Simulation summary

At the RPBE+D3 level, Na2PbNP in P4/mmm (remark: doubtful: it includes the strain energy of another functional's geometry) shows a formation energy per atom of 0.33 eV per atom.

At the r²SCAN level, manganese gallium nitride (Mn$_{3}$GaN) in Pm-3m, cubic shows a DOS near E$_{F}$ (about ±0.2 eV) of 0.686 states/eV per atom, a spin polarization near E$_{F}$ of -35.89 % and a maximum spin magnetic moment on a single atom of 2.866 μ_B. In the lab, it shows an ordered moment of 2.34 μB (cubic, for Mn, 4.2 K).

According to HSE, PbZnS$_{2}$ in P-6m2, hexagonal has a computed band-gap energy of 0.79 eV.

At the HSEsol level, Mn$_{2}$Sb$_{2}$Te$_{5}$ in P-3m1, trigonal shows a maximum spin magnetic moment on a single atom of 4.485 μ_B.

According to GGA-PBE, 6H-SiC in P63mc has an atomic volume of 10.5 A^3/atom. When it is measured, the volume is 10.36 Å³/atom (6-layer polytype, diffraction).

According to PET-OMat-S (machine-learned potential), V$_{2}$SeP in P-6m2, hexagonal has a frequency of the lowest Γ-point optical mode (negative values denote imaginary frequencies) of 212.4 cm-1.

At the GGA-PBE level, a 2D sheet of cobaltous fluoride (CoF$_{2}$) shows a maximum spin magnetic moment on a single atom of 2.585 μ_B.

At the GGA-PBE level, ordered NiGe$_{0.5}$Si$_{0.5}$ in Pmn2$_{1}$, orthorhombic shows a DOS near E$_{F}$ (about ±0.2 eV) of 0.286 states/eV per atom.

At the MACE-MPA-0 (machine-learned potential) level, AgCuO$_{4}$ in Imma, orthorhombic (-1% axial strain in the [010] direction) shows an energy relative to the unstrained structure of 0.283 meV/atom and a uniaxial stress (tension positive) of -0.629 GPa.

At the GGA-PBEsol level, CsCl-type TlI in Pm-3m shows an effective mass of electrons of 0.27 m_e.

At the LDA level, zinc monoselenide (ZnSe) in P4/nmm, tetragonal (remark: doubtful: it includes the strain energy of another functional's geometry) shows an E − E$_{ZB}$ of 180.6 meV/atom.

According to PET-OMAD-S+D3(BJ) (machine-learned potential), ZrSe2 in P-3m1 has a G$_{VRH}$ of 32.20 GPa, an E$_{VRH}$ of 77.65 GPa, an elastic constant C$_{11}$ of 103.2 GPa, an elastic constant C$_{12}$ of 21.49 GPa, an elastic constant C$_{13}$ of 18.29 GPa and an elastic constant C$_{33}$ of 77.50 GPa.

According to LDA, a 2D sheet of Zn$_{3}$FeBr$_{8}$ has a magnetization M of 0.33 μB/atom.

According to GGA-PBEsol, AgIn in R-3m, rhombohedral has an atomic volume of 19.9 A^3/atom.

At the optB88-vdW level, In2CO in P3m1 (remark: without LO-TO splitting) shows a highest-frequency Γ mode without LO–TO splitting of 503 cm-1.

According to GGA-PBE, boron subarsenide (B$_{6}$As) has an atomic volume of 9.3 A^3/atom.